Computed values

- O2 Sn1 Zn1 (#11): PBE+D3(BJ) V/N 15.0 Å^3/atom
- ordered In0.2Ga0.4Al0.4P (#160): PBEsol V/N 21.3 Å^3/atom
- Ti2HfMoC4 (C2/m): PET-OMAD-S (machine-learned potential) V/N 10.5 Å^3/atom
- Cd1 Fe1 Te2 (#115), ε_biax = +2% in the (001) plane: MACE-MPA-0 (machine-learned potential) V/N 32.8 Å^3/atom
- rutile RuO2, under 3 GPa: GFN1-xTB (tight binding) V/N 10.4 Å^3/atom; vs lab value: RuO2 (P42/mnm) at ambient pressure: volume = 10.45 Å³/atom (diffraction)
- KPb2SbF2 (P-6m2), at 2 GPa: PBEsol V/N 23.2 Å^3/atom
- Nb1 O5 W1 (#26): PBE V/N 17.9 Å^3/atom
- MoSi2-type TaNi2, under 6 GPa: PBEsol V/N 12.5 Å^3/atom; vs lab value: TaNi2 (I4/mmm) at ambient pressure: volume = 13.23 Å³/atom (diffraction)